## HfTiMo2CN3 (P3m1)
revTPSS results
volume: 10.5 Å3/atom

## P, sheet
MS2 results
remark: without LO-TO splitting
ω_max(Γ): 491 1/cm

## SnSiGe2 (P3m1, no. 156), +1% (0001) biaxial strain
LDA results
relative change in the (0001) interplanar spacing: -0.376 %

## In2Sc3Y2N7 (R3m, no. 160)
PBEsol results
electron effective mass: 0.43 m_0

## SnTiS4 (P3m1, no. 156), at 1.5 GPa
PBE+D3(BJ) results
ΔV/V: -3.712 %

## MoMgPb2O6 (I4/m, no. 87), -2% (001) biaxial strain
PET-OMat-S (machine-learned potential) results
volume: 12.7 Å3/atom

## TaBiPb2O6 (P4/mmm, no. 123), at 3 GPa
PBE results
volume: 15.3 Å3/atom

## V3Bi3N8 (Pm, no. 6)
PBE results
formation energy per atom: 0.02 eV atom⁻¹

## Cu2Mg3O4Cl2 (I4/mmm, no. 139), at 6 GPa
r2SCAN results
calculated bandgap energy: 0.00 eV

## Al3AgCo2 (Cm, no. 8), at 1.5 GPa
PBE results
longest Ag–X distance (X = first-shell neighbor): 3.053 Å
ΔV/V: -1.123 %

## L12 Ni3Fe, +2% (001) biaxial strain
LDA results
density of states within about 0.2 eV of the Fermi energy: 0.771 states/eV per atom
spin polarization P close to the Fermi level: -59.12 %
highest spin magnetic moment among all atomic sites: 2.813 μB
strain-induced change in total energy: 7.048 meV per atom
mean in-plane normal stress in the tension-positive convention: 5.260 GPa
lab value: unstrained Ni3Fe (Pm-3m): ordered moment = 2.97 μB (for Fe, neutron diffraction)

## CrVO3 (R3c)
rev-vdW-DF2 results
density of states within about 0.2 eV of the Fermi energy: 0.729 states/eV per atom
spin polarization P close to the Fermi level: 91.34 %
highest spin magnetic moment among all atomic sites: 2.954 μB

## In2SeS, sheet
PET-OMAD-S (machine-learned potential) results
formation energy per atom: -0.49 eV atom⁻¹

## Sn2ZnCdO6 (R3, no. 146)
RPBE+D3 results
formation energy per atom: -1.49 eV atom⁻¹

## Hf2SrBaO6 (I-42m, no. 121), +1% (110) biaxial strain
PBEsol0 results
calculated lowest direct band-gap energy E_dir: 5.935 eV

## Co4WTi (F-43m, no. 216)
PBEsol results
remark: doubtful
density of states within about 0.2 eV of the Fermi energy: 1.585 states/eV per atom